{"compound": "GeSi₂N₄", "space_group": "No. 6", "method": "PBEsol", "lattice constant a [Å]": 7.782, "unit-cell edge length b [Å]": 2.978, "cell length c [Å]": 7.798}
{"compound": "PtCu", "space_group": "No. 99", "experimental value": "PtCu (hongshiite, R-3m): density 15.75 g/cm³", "method": "LDA", "lattice constant a [Å]": 2.716, "cell length c [Å]": 10.45, "calculated density [g/cm³]": 16.72, "mean nearest-neighbour (NN) spacing [Å]": 2.538, "shortest interatomic distance [Å]": 2.435}
{"compound": "B₂NAs", "space_group": "No. 12", "system": "C substitutional on N, dopant: C, 12.5%", "method": "vdW-DF-cx", "N(E) within ~0.4 eV of EF [states/eV per atom]": 0.155}
{"compound": "hcp lanthanum metal", "space_group": "No. 194", "experimental value": "La (Fm-3m): band gap 0 eV (a metal, no gap)", "method": "r2SCAN+D3(BJ)", "calculated VBM–CBM gap [eV]": 0.00}
{"compound": "B4 magnesium monoxide", "system": "neutral O interstitial, supercell of 36 atoms", "method": "PBE", "greatest distance moved by any host atom [Å]": 0.743}
{"compound": "Ta₅Al₂C₃", "space_group": "No. 166", "method": "PBE", "N(E) within ~0.4 eV of EF [states/eV per atom]": 0.252}
{"compound": "HfSnO₄", "space_group": "No. 65", "system": "-0.75% biaxial strain in the (001) plane, {001} in the parent tetragonal cell", "method": "PBEsol", "lattice constant a [Å]": 6.723, "unit-cell edge length b [Å]": 6.774, "cell length c [Å]": 3.211}
{"compound": "PbSiGe₂", "space_group": "No. 31", "system": "(010) surface plane, 8.5 Å slab", "method": "r2SCAN+SOC", "remark": "doubtful: it includes the strain energy of another functional's geometry", "γ_surf [J/m2]": 0.66}
{"compound": "ordered Sc₀.₅Al₀.₅N", "space_group": "No. 166", "system": "(101̄0) surface plane, 5.3 Å slab", "method": "r2SCAN", "VBM depth below vacuum [eV]": 4.62}
{"compound": "InGa₃AlAs₅", "space_group": "No. 8", "system": "(010) surface plane, 4.1 Å slab", "method": "PBE", "calculated lowest direct bandgap [eV]": 1.689}
{"compound": "AuIn₂Sn₂", "space_group": "No. 42", "method": "PET-OMAD-S (machine-learned potential)", "remark": "doubtful", "arithmetic mean of the Voigt and Reuss shear moduli [GPa]": 7.52, "E_Hill [GPa]": 21.57, "Poisson's ratio from the Hill-averaged bulk and shear moduli": 0.433, "longitudinal acoustic velocity (polycrystalline average) [km/s]": 2.624, "transverse acoustic velocity vT in polycrystalline form [km/s]": 0.901, "Debye temperature (elastic) [K]": 106.0}
{"compound": "Sb₄SSe₂Te₃", "space_group": "No. 8", "method": "PBE+D3(BJ)", "lattice constant a [Å]": 19.43, "unit-cell edge length b [Å]": 4.123, "cell length c [Å]": 7.117, "calculated density [g/cm³]": 6.218, "mean nearest-neighbour (NN) spacing [Å]": 2.878, "angle β between the conventional lattice vectors a and c [°]": 97.02}
{"compound": "SnGeBi₃SbSe₈", "system": "2D form", "method": "PBEsol", "remark": "doubtful", "work function [eV]": 5.56}
{"compound": "Bi₂SeSI₂", "space_group": "No. 26", "method": "AM05", "remark": "doubtful: it relaxed to a cell whose proportions differ from the given one's by over 8%", "hole eff. mass (directional harmonic avg.) [m_0]": 0.852, "excess enthalpy over a mechanical mixture of Pnma BiSI and Pnma BiSeI [meV atom⁻¹]": 1.902}
{"compound": "rocksalt scandium(III) nitride", "space_group": "No. 225", "system": "(110) surface plane, 7.9 Å slab", "method": "PET-OMAD-S (machine-learned potential)", "γ_surf [J/m2]": 3.01}
{"compound": "hexagonal close-packed technetium", "system": "(101̄0) surface plane, 7.1 Å slab", "method": "PBE", "remark": "doubtful: it includes the strain energy of another functional's geometry", "γ_surf [J/m2]": 2.54}
{"compound": "A15 Nb₃Ga", "system": "Sb substitutional on Ga, substitution level 1/8", "method": "PBEsol", "lattice constant a [Å]": 5.133, "average distance from the dopant site to its 12 nearest neighbors [Å]": 2.918, "relative change in volume per atom [%]": 1.020}
{"compound": "PtS2", "space_group": "P-3m1", "system": "sheet, 5 layers", "method": "PBE+D3(BJ)", "calculated lowest direct bandgap [eV]": 0.914}
{"compound": "AlGa₂P₃", "space_group": "No. 36", "system": "(100) surface plane, 5.8 Å slab", "method": "rSCAN", "electron affinity χ [eV]": 4.55}
{"compound": "InAlO₃", "space_group": "No. 161", "method": "HSE06@PBE", "calculated VBM–CBM gap [eV]": 3.81}
{"compound": "lanthanum yttriate", "space_group": "No. 155", "system": "(101̄0) surface plane, 5.2 Å slab", "method": "PBEsol", "VBM depth below vacuum [eV]": 4.11}
{"compound": "WCo", "space_group": "No. 187", "system": "(112̄0) surface plane, 6.7 Å slab", "method": "RPBE", "N(E) within ~0.2 eV of EF [states/eV per atom]": 1.401, "spin polarisation of the electronic states near the Fermi level [%]": -18.57, "largest single-site spin moment (m_max) [μ_B]": 0.975}
{"compound": "In₅N₂As₃", "space_group": "No. 160", "method": "PBEsol", "remark": "without LO-TO splitting", "highest phonon wavenumber at q = 0 (without LO–TO splitting) [cm⁻¹]": 496}
{"compound": "ordered ZnS₀.₅Te₀.₅", "space_group": "No. 160", "system": "Sb substitutional on Te, substitution level 1/7", "method": "PBEsol", "calculated energy gap between occupied and unoccupied states [eV]": 0.000}
{"compound": "tungsten silicide", "system": "slab cut parallel to the (101) plane, approximately 9 Å thick", "method": "PBEsol", "work function [eV]": 5.05}
{"compound": "La₃In", "system": "slab cut parallel to the (111) plane, approximately 9 Å thick", "method": "optB88-vdW", "work function [eV]": 3.35}
{"compound": "ZnHg₃Cd₄Te₈", "space_group": "No. 5", "method": "PET-OMat-S (machine-learned potential)", "B0 [GPa]": 34}
{"compound": "NaLaCd4P4", "space_group": "P2/m", "method": "PET-MAD-S 1.6 (machine-learned potential)", "volume [Å^3/atom]": 23.1}
{"compound": "In₂Ga₂AlP₅", "space_group": "No. 8", "system": "(010) surface plane, 4.0 Å slab", "method": "HSE06@PBE", "calculated VBM–CBM gap [eV]": 2.63}
{"compound": "Ta₂TiC₃", "space_group": "No. 71", "system": "neutral C vacancy (site 2 of 2), supercell of 30 atoms", "method": "r2SCAN", "N(E) within ~0.4 eV of EF [states/eV per atom]": 0.290}
{"compound": "In₂GaAlO₆", "space_group": "No. 187", "method": "HSE06@PBE", "calculated largest eigenvalue gap in the neighborhood of the Fermi level [eV]": 3.751, "calculated energy gap between occupied and unoccupied states [eV]": 3.751}
{"compound": "W₂Mo₂S₇Te", "space_group": "No. 8", "system": "neutral S vacancy (site 2 of 7), supercell of 24 atoms", "method": "rVV10", "mean outward displacement of first-shell atoms from the defect site [Å]": -0.032, "greatest distance moved by any host atom [Å]": 0.044}